Compound & Space group & System & Method & Result & experiment \\
\hline
Os₂Hg₂O₇ (osmium mercury oxide) & Fd3̄m & - & DFT (PBE) & ρ 10.65 g cm⁻³; mean nearest-neighbour (NN) spacing 2.027 Å; unit-cell parameter a 10.37 Å; average distance from the Os site to its 6 nearest neighbors 1.946 Å & a = 10.249 Å (cubic pyrochlore, 300 K, powder XRD) \\
CSiSn₂ & R3m & - & DFT (PBEsol) & ρ 5.474 g cm⁻³; mean nearest-neighbour (NN) spacing 2.151 Å; unit-cell parameter a 3.864 Å; c lattice constant 19.53 Å; average distance from the C site to its 4 nearest neighbors 2.212 Å & - \\
simple cubic elemental bismuth & - & - & DFT (PBEsol) & ρ 10.42 g cm⁻³; mean nearest-neighbour (NN) spacing 3.218 Å; unit-cell parameter a 3.218 Å; average distance from the Bi site to its 6 nearest neighbors 3.218 Å & Bi (arsenic structure, R-3m): density 9.75 g/cm³ \\
Al₂AsGaP₂ & P3m1 & - & DFT (PBEsol) & ρ 3.408 g cm⁻³; mean nearest-neighbour (NN) spacing 2.378 Å; unit-cell parameter a 3.912 Å; c lattice constant 9.581 Å; average distance from the Al site to its 4 nearest neighbors 2.391 Å & - \\
RbBiF6 & R-3 & - & r2SCAN meta-GGA & ρ 5.068 g cm⁻³; mean nearest-neighbour (NN) spacing 2.124 Å; unit-cell parameter a 7.711 Å; c lattice constant 7.797 Å; average distance from the Bi site to its 6 nearest neighbors 2.006 Å & a = 7.712, c = 7.889 Å (diffraction) \\
Ge₂SiTa & P4̄m2 & - & DFT (PBEsol) & ρ 6.352 g cm⁻³; mean nearest-neighbour (NN) spacing 2.446 Å; unit-cell parameter a 3.898 Å; c lattice constant 6.096 Å; average distance from the Ta site to its 4 nearest neighbors 2.534 Å & - \\
willemite-II trisilicon tetranitride & - & - & DFT (PBE) & ρ 3.380 g cm⁻³; mean nearest-neighbour (NN) spacing 1.761 Å; unit-cell parameter a 6.508 Å; shortest distance between silicon and a neighbouring atom 1.761 Å & Si3N4 (phase not stated): density 3.184 g/cm³ \\
niobium diphosphide & C2/m & - & DFT (PBEsol) & ρ 5.488 g cm⁻³; mean nearest-neighbour (NN) spacing 2.450 Å; unit-cell parameter a 8.819 Å; lattice constant b 3.240 Å; c lattice constant 7.496 Å; conventional unit cell angle β 118.9 deg & density 5.392 g/cm³ (X-ray) \\
rock-salt cerium monoantimonide & - & (001) plane strained biaxially by -2% & DFT (PBEsol) & ρ 7.391 g cm⁻³; mean nearest-neighbour (NN) spacing 3.065 Å; minimum first-shell distance around Ce 3.065 Å; maximum distance from Ce to its first-shell neighbors 3.131 Å; relative change in the (001) interplanar spacing 0.080 % & - \\
In₃Ga₅P₈ (indium gallium phosphide) & P3m1 & - & DFT (PBE) & ρ 4.261 g cm⁻³; mean nearest-neighbour (NN) spacing 2.427 Å; unit-cell parameter a 4.001 Å; c lattice constant 26.45 Å; average distance from the P site to its 4 nearest neighbors 2.461 Å & - \\
Ba₃HfSn₂O₉ (barium hafnium tin oxide) & P4/mmm & - & r2SCAN meta-GGA & ρ 7.555 g cm⁻³; mean nearest-neighbour (NN) spacing 2.240 Å; unit-cell parameter a 4.151 Å; c lattice constant 12.40 Å; average distance from the Sn site to its 6 nearest neighbors 2.071 Å & - \\
CaOsO₃ (calcium osmium oxide) & I4/mcm & - & DFT (PBE) & ρ 7.670 g cm⁻³; mean nearest-neighbour (NN) spacing 2.066 Å; unit-cell parameter a 5.616 Å; c lattice constant 7.643 Å; average distance from the Os site to its 6 nearest neighbors 2.015 Å & - \\
α-caesium lead bromide & - & (001) plane strained biaxially by +1.5% & DFT-LDA & ρ 4.840 g cm⁻³; mean nearest-neighbour (NN) spacing 3.151 Å; minimum first-shell distance around Cs 4.116 Å; maximum distance from Cs to its first-shell neighbors 4.153 Å; relative change in the (001) interplanar spacing -0.328 % & unstrained CsPbBr3 (orthorhombic, Pnma): density 4.87 g/cm³ (300 K) \\
intermetallic In₃GaBi₄ & P4̄3m & - & DFT-LDA & ρ 7.365 g cm⁻³; mean nearest-neighbour (NN) spacing 2.791 Å; unit-cell parameter a 6.556 Å; average distance from the Bi site to its 4 nearest neighbors 2.840 Å & - \\
bcc palladium & - & - & DFT (PBEsol) & ρ 12.06 g cm⁻³; mean nearest-neighbour (NN) spacing 2.670 Å; unit-cell parameter a 3.083 Å; average distance from the Pd site to its 8 nearest neighbors 2.670 Å & Pd (Fm-3m): density 12 g/cm³ (at STP) \\
Cs2PtI6 & Fm-3m & -2.4% biaxial strain in the (001) plane & r2SCAN meta-GGA & ρ 5.386 g cm⁻³; mean nearest-neighbour (NN) spacing 2.987 Å; minimum first-shell distance around Cs 4.000 Å; maximum distance from Cs to its first-shell neighbors 4.089 Å; relative change in the (001) interplanar spacing 2.220 % & - \\
InGaSe₃ (indium gallium selenide) & R3̄ & - & DFT (PBE) & ρ 5.725 g cm⁻³; mean nearest-neighbour (NN) spacing 2.619 Å; unit-cell parameter a 6.783 Å; c lattice constant 18.41 Å; average distance from the Se site to its 4 nearest neighbors 2.724 Å & - \\
HfTa₂NbN₄ (hafnium tantalum niobium nitride) & P2/m & - & DFT (PBEsol) & ρ 13.36 g cm⁻³; mean nearest-neighbour (NN) spacing 2.193 Å; unit-cell parameter a 5.399 Å; lattice constant b 3.115 Å; c lattice constant 5.404 Å; conventional unit cell angle β 109.5 deg & - \\
cubic cupric chromite & - & - & DFT (PBEsol) & ρ 5.476 g cm⁻³; mean nearest-neighbour (NN) spacing 1.961 Å; unit-cell parameter a 8.251 Å; average distance from the Cu site to its 4 nearest neighbors 1.978 Å & a = 8.35 Å (spinel); CuCr2O4 (tetragonal spinel, I41/amd): density 5.4 g/cm³ \\
NbBGe2 & R3m & - & DFT (PBE) & ρ 6.633 g cm⁻³; mean nearest-neighbour (NN) spacing 2.397 Å; unit-cell parameter a 3.227 Å; c lattice constant 20.73 Å; average distance from the Nb site to its 4 nearest neighbors 2.373 Å & - \\
3C-SiC & F-43m & +2% uniaxial strain along [110] & DFT (PBEsol) & ρ 3.172 g cm⁻³; mean nearest-neighbour (NN) spacing 1.889 Å; minimum first-shell distance around C 1.889 Å; maximum distance from C to its first-shell neighbors 1.904 Å; mean transverse strain ε_trans -0.317 % & unstrained SiC (β, F-43m): density 3.22 g/cm³ (X-ray density) \\
D023 TiAl3 & I4/mmm & - & r2SCAN meta-GGA & ρ 3.444 g cm⁻³; mean nearest-neighbour (NN) spacing 2.741 Å; unit-cell parameter a 3.876 Å; c lattice constant 16.54 Å; average distance from the Ti site to its 12 nearest neighbors 2.803 Å & a = 5.435, c = 8.591 Å (TiAl3 type, face-centred tetragonal cell); TiAl3 (D0_22, I4/mmm): density 3.369 g/cm³ \\
intermetallic Eu₆ZnIn & P6̄m2 & - & DFT (PBEsol) & ρ 7.544 g cm⁻³; mean nearest-neighbour (NN) spacing 3.381 Å; unit-cell parameter a 7.053 Å; c lattice constant 5.580 Å; average distance from the Zn site to its 12 nearest neighbors 3.464 Å & - \\
HfCrC (hafnium chromium carbide) & P3m1 & - & DFT (PBEsol) & ρ 10.71 g cm⁻³; mean nearest-neighbour (NN) spacing 2.077 Å; unit-cell parameter a 3.035 Å; c lattice constant 4.715 Å; average distance from the Cr site to its 3 nearest neighbors 1.998 Å & - \\
CrWN₂ (chromium tungsten nitride) & Imm2 & - & DFT (PBE) & ρ 11.55 g cm⁻³; mean nearest-neighbour (NN) spacing 2.071 Å; unit-cell parameter a 2.851 Å; lattice constant b 5.496 Å; c lattice constant 4.841 Å; average distance from the Cr site to its 6 nearest neighbors 2.139 Å & - \\
HfNbSi₄ (hafnium niobium silicide) & Amm2 & - & DFT (PBEsol) & ρ 6.955 g cm⁻³; mean nearest-neighbour (NN) spacing 2.534 Å; unit-cell parameter a 3.615 Å; lattice constant b 3.595 Å; c lattice constant 14.10 Å; average distance from the Hf site to its 10 nearest neighbors 2.748 Å & - \\
Mg₂HgSn₂S₅ (magnesium mercury tin sulfide) & I4/mmm & - & DFT (PBE) & ρ 4.940 g cm⁻³; mean nearest-neighbour (NN) spacing 2.639 Å; unit-cell parameter a 3.914 Å; c lattice constant 28.39 Å; average distance from the Hg site to its 6 nearest neighbors 2.933 Å & - \\
C₂SiSn & R3m & - & DFT (PBEsol) & ρ 5.433 g cm⁻³; mean nearest-neighbour (NN) spacing 1.950 Å; unit-cell parameter a 3.322 Å; c lattice constant 16.38 Å; average distance from the Sn site to its 4 nearest neighbors 2.122 Å & - \\
In₃AlP₄ (indium aluminum phosphide) & P3m1 & - & DFT (PBEsol) & ρ 4.270 g cm⁻³; mean nearest-neighbour (NN) spacing 2.473 Å; unit-cell parameter a 4.074 Å; c lattice constant 13.40 Å; average distance from the P site to its 4 nearest neighbors 2.502 Å & - \\
TiPtS2Se2 & P3m1 & - & PBE+D3(BJ) & ρ 6.419 g cm⁻³; mean nearest-neighbour (NN) spacing 2.452 Å; unit-cell parameter a 3.543 Å; c lattice constant 22.13 Å; average distance from the Ti site to its 6 nearest neighbors 2.505 Å & - \\
B1 lanthanum monosulphide & - & - & DFT (PBE) & ρ 5.592 g cm⁻³; mean nearest-neighbour (NN) spacing 2.939 Å; unit-cell parameter a 5.878 Å; average distance from the S site to its 6 nearest neighbors 2.939 Å & density 5.75 g/cm³ (293 K), a = 5.854 Å (diffraction) \\
rock-salt cadmium monoxide & - & - & DFT-LDA & ρ 8.490 g cm⁻³; mean nearest-neighbour (NN) spacing 2.324 Å; unit-cell parameter a 4.649 Å; average distance from the Cd site to its 6 nearest neighbors 2.324 Å & density 8.15 g/cm³ (293 K, crystalline), a = 4.72 Å (rock salt, X-ray diffraction) \\